Simulation summary

## rhombohedral MnIr₄AlB₂ (manganese iridium aluminum boride) (R3̄m)
r²SCAN results
V/N: 12.3 Å^3/atom

## Pt3P4 (Cc)
r²SCAN+rVV10 results
V/N: 15.6 Å^3/atom

## rhombohedral ErRu₃O₉ (erbium ruthenium oxide) (R3̄m)
r²SCAN results
V/N: 12.6 Å^3/atom

## cubic Sr₂TiSiO₆ (Fm3̄m)
r²SCAN+rVV10 results
V/N: 10.7 Å^3/atom

## trigonal Ca₂Sc₂O₅ (calcium scandium oxide) (P3̄m1)
r²SCAN results
V/N: 12.3 Å^3/atom

## monoclinic Y₂MgSiO₆ (P2₁)
r²SCAN+U results
V/N: 12.3 Å^3/atom

## tetragonal ErMo₃ intermetallic (P4/nmm)
r²SCAN results
V/N: 18.7 Å^3/atom

## tetragonal V₂Si (vanadium silicide) (I4/mmm)
r²SCAN results
V/N: 12.9 Å^3/atom

## CrAl2 (Cmcm)
r²SCAN results
V/N: 14.8 Å^3/atom

## triclinic NaMoRe₂O₆ (sodium molybdenum rhenium oxide) (P1̄)
r²SCAN results
V/N: 11.7 Å^3/atom

## monoclinic NbBi₂Sb (niobium bismuth antimonide) (Cm)
r²SCAN+rVV10 results
V/N: 29.4 Å^3/atom

## Sr2YGaO5 (P21/c)
r²SCAN+U results
V/N: 15.0 Å^3/atom

## hexagonal Sc₂Mn₃Co intermetallic (P6₃/mmc), nonmagnetic calculation
r²SCAN results
V/N: 13.4 Å^3/atom

## monoclinic Y₂MgO₄ (yttrium magnesium oxide) (P2₁/m)
r²SCAN results
V/N: 14.2 Å^3/atom

## cubic Ti₆IrCu intermetallic (F4₁32)
r²SCAN results
V/N: 15.6 Å^3/atom

## rhombohedral Li₁₂MnO₇ (lithium manganese oxide) (R3̄m)
r²SCAN+U results
V/N: 8.2 Å^3/atom

## rhombohedral Ba₄O₃ (barium oxide) (R3̄m)
r²SCAN results
V/N: 26.2 Å^3/atom

## tetragonal SnMo₂O₆ (tin molybdenum oxide) (P4₂/mnm)
r²SCAN+U+rVV10 results
V/N: 11.7 Å^3/atom

## orthorhombic Ti₃Si₇ (titanium silicide) (Cmcm)
r²SCAN results
V/N: 14.3 Å^3/atom

## monoclinic YHfSnN₃ (yttrium hafnium tin nitride) (P2₁/m)
r²SCAN+rVV10 results
V/N: 15.9 Å^3/atom

## tetragonal Cu₃ZnFe₈O₁₆ (copper zinc iron oxide) (P4̄m2)
r²SCAN+U results
V/N: 10.7 Å^3/atom

## tetragonal scheelite BiVO₄ (I4₁/a)
r²SCAN+U+rVV10 results
V/N: 12.6 Å^3/atom
measured: BiVO4 (Pbcn): volume 13.46 Å³/atom (diffraction)

## orthorhombic Ga₂VO₄ (gallium vanadium oxide) (Imma)
r²SCAN+U+rVV10 results
V/N: 10.4 Å^3/atom

## Nb2HgZn2Al2Si2 (Cmcm)
r²SCAN results
V/N: 16.2 Å^3/atom

## Zn2TiTe4 (P3), no spin
r²SCAN+rVV10 results
V/N: 30.8 Å^3/atom

## rhombohedral NbCO₄ (R3̄)
r²SCAN+rVV10 results
V/N: 14.9 Å^3/atom

## orthorhombic BeSn₂N₂ (beryllium tin nitride) (Pmc2₁)
r²SCAN+rVV10 results
V/N: 15.2 Å^3/atom

## monoclinic Ir₄Ge₃ (iridium germanide) (P2₁/m)
r²SCAN results
V/N: 15.5 Å^3/atom

## hexagonal FeNi₇ intermetallic (P6̄m2)
r²SCAN results
V/N: 10.7 Å^3/atom

## orthorhombic Sc₂SnO₅ (scandium tin oxide) (Cmcm)
r²SCAN results
V/N: 13.4 Å^3/atom

## orthorhombic AgScMoO₅ (silver scandium molybdenum oxide) (Cccm)
r²SCAN results
V/N: 16.9 Å^3/atom

## Ag4PtSe3 (P21/c)
r²SCAN+rVV10 results
V/N: 19.8 Å^3/atom